Simulation summary

With r2SCAN meta-GGA, we obtain for Pd8Zn2Se in P4/mmm a theoretical energy band gap of 0.00 eV. Calculations on Na3NbO4 in P2/c with HSE06 hybrid DFT yield a theoretical energy band gap of 5.56 eV. With HSE06 hybrid DFT, we obtain for Bi7IrK8Mg8 in P4mm a theoretical energy band gap of 0.80 eV. With optB86b-vdW, we obtain for LiMgNaTe2 in P3m1 a theoretical energy band gap of 1.93 eV. Calculations on cristobalite-type GeO2 in P41212 with TASK yield a theoretical energy band gap of 5.43 eV. Measurements on GeO2 (amorphous) find an optical gap of 5.63 eV. With r2SCAN+rVV10, we obtain for ordered RhIn0.8Al0.2 in C2/m a theoretical energy band gap of 0.00 eV. With GW (G₀W₀@r2SCAN), we obtain for ordered Sn0.1Si0.9 in I-4 (start: r²SCAN) a theoretical energy band gap of 1.25 eV. With G0W0 with spin-orbit coupling, we obtain for trirutile-type Al2O6Te a theoretical energy band gap of 5.31 eV. With HSE06 hybrid DFT, we obtain for Ca26ThC27Se9 in P3m1 a theoretical energy band gap of 0.00 eV. Calculations on Li31ZnO(CN2)15(OH) in Cm with HSE06 hybrid DFT yield a theoretical energy band gap of 4.46 eV. With r2SCAN meta-GGA, we obtain for Ba2CrKO9Ta2 in P-3m1 a theoretical energy band gap of 2.48 eV. With HSE06 hybrid DFT, we obtain for GdCu8Mg3AlSi3Te4Se12 in Pm a theoretical energy band gap of 1.16 eV. With r2SCAN+rVV10, we obtain for F3GaIn5O9Tl in P1 a theoretical energy band gap of 1.41 eV. With HSE06 hybrid DFT, we obtain for O2PdZn in P42/mmc a theoretical energy band gap of 2.02 eV. With G0W0 with spin-orbit coupling, we obtain for Li2SnO3 in P3112 a theoretical energy band gap of 5.01 eV. With HSE06 hybrid DFT, we obtain for AlBeLuO4 in Pnma a theoretical energy band gap of 6.63 eV. With r2SCAN+D4, we obtain for Mo7S13 in Pmn21 a theoretical energy band gap of 0.16 eV. Calculations on Cl6Li2V in R-3 with HSE06 hybrid DFT yield a theoretical energy band gap of 2.25 eV. Calculations on CaCuI2O2Sr in P4nc with r2SCAN+U+rVV10 yield a theoretical energy band gap of 1.07 eV. Calculations on Mg3Be8Al6Ge2N16 in P-3m1 with HSE06 hybrid DFT yield a theoretical energy band gap of 4.08 eV. With r2SCAN+U, we obtain for IrO32Ti15 in C2 a theoretical energy band gap of 0.32 eV. Calculations on CuPt2Se6 in P-31m with r2SCAN+D4 yield a theoretical energy band gap of 0.00 eV. With DD-RSH-CAM with spin-orbit coupling, we obtain for Ge4InN7Sr in P63mc a theoretical energy band gap of 3.32 eV. With HSE06 hybrid DFT, we obtain for RbClO4 in P63mc a theoretical energy band gap of 7.74 eV. Calculations on Al2BaHfOs3PdZr in Pmmn with DFT (PBEsol) yield a theoretical energy band gap of 0.00 eV. With HSE06 hybrid DFT, we obtain for KSrTiTaN4 in P4/nmm a theoretical energy band gap of 1.34 eV. Calculations on CO2Sc3 in C2/c with r2SCAN meta-GGA yield a theoretical energy band gap of 0.00 eV. With HSE06 hybrid DFT, we obtain for AlS8V4 in R3m a theoretical energy band gap of 1.05 eV. Calculations on ordered Hg0.5Cd0.5Te0.2S0.8 in C2 with HSE06 hybrid DFT yield a theoretical energy band gap of 0.69 eV. Calculations on AsP in Pnnm with HSE06 with spin-orbit coupling yield a theoretical energy band gap of 0.79 eV. In the lab, AsP (alloy, Cmce) shows a band gap of 0.23 eV (FTIR absorption). Calculations on Cs2TlVSe4 in Fddd with r2SCAN+rVV10 yield a theoretical energy band gap of 1.89 eV. With HSE06 hybrid DFT, we obtain for Rb2SnTe4 in P-1 a theoretical energy band gap of 1.50 eV.